Formula & Space group & Case & measured & Theory & Remark & Result \\
\hline
Al₂BP₂As & P3m1 & antimony dopant on a phosphorus site (Sb_{P}) (next to 1 B), 1 in 18 & - & HSE & - & theoretical max. energy gap near E_F 1.806 eV; theoretical E_LUMO − E_HOMO 1.806 eV \\
CaMgRuH₆ & F4̄3m & - & - & GW (G0W0@r²SCAN) & - & theoretical max. energy gap near E_F 4.226 eV; theoretical E_LUMO − E_HOMO 4.226 eV \\
3R delafossite YCuO₂ & - & arsenic dopant on an oxygen site (As_{O}), 1 in 14 & undoped YCuO2 (phase not stated): optical gap = 3.5 eV & r²SCAN+D3(BJ) & - & theoretical max. energy gap near E_F 1.734 eV; theoretical E_LUMO − E_HOMO 0.000 eV \\
baddeleyite-type titania & - & - & TiO2 (phase not stated): band gap = 3.0 eV (bulk) & r²SCAN50 & - & theoretical max. energy gap near E_F 7.354 eV; theoretical E_LUMO − E_HOMO 7.354 eV \\
SrNbNO₂ & P4mm & carbon dopant on a nitrogen site (C_{N}), 1 in 8 & undoped SrNbNO2 (alloy, I4/mcm): band gap = 1.9 eV (optical absorption edge) & HSE & - & theoretical max. energy gap near E_F 1.337 eV; theoretical E_LUMO − E_HOMO 1.337 eV; total magnetization of the cell 1 μ_B; highest spin magnetic moment among all atomic sites 0.502 μ_B \\
Pb4SnS5 & C2/m & neutral Cu interstitial, 30-atom cell & undoped Pb0.8Sn0.2S (alloy, Pnma): band gap = 1.22 eV (295 K, diffuse reflectance) & HSE & - & theoretical max. energy gap near E_F 0.450 eV; theoretical E_LUMO − E_HOMO 0.000 eV \\
trirutile-type nickel tantalate & - & arsenic dopant on a nickel site (As_{Ni}), 1 in 4 & - & SOGGA & - & theoretical max. energy gap near E_F 0.714 eV; theoretical E_LUMO − E_HOMO 0.000 eV \\
CdAt₃ & C2 & iodine dopant on an astatine site (I_{At}) (site 1 of 4), 1 in 24 & - & LDA & - & theoretical max. energy gap near E_F 1.304 eV; theoretical E_LUMO − E_HOMO 1.304 eV \\
LaMnSbO6 & P312 & neutral Cu interstitial, 27-atom cell & - & GGA-PBEsol & - & theoretical max. energy gap near E_F 0.355 eV; theoretical E_LUMO − E_HOMO 0.034 eV \\
Sn₂Si₃C₂Ge₃ & C2 & - & - & r²SCAN+rVV10 & - & theoretical max. energy gap near E_F 0.233 eV; theoretical E_LUMO − E_HOMO 0.233 eV \\
Mg₂SnZnO₄ & Pm & neutral tin on the magnesium site (Sn_{Mg}) (site 1 of 2), 32-atom cell & - & HSE & - & theoretical max. energy gap near E_F 1.645 eV; theoretical E_LUMO − E_HOMO 1.645 eV \\
ZnPbF6 & R-3 & Au substituting for Zn, 1 in 4 & - & rMS-RPBEl & doubtful: the result may have an error that comes from the set-up or the analysis & theoretical max. energy gap near E_F 1.105 eV \\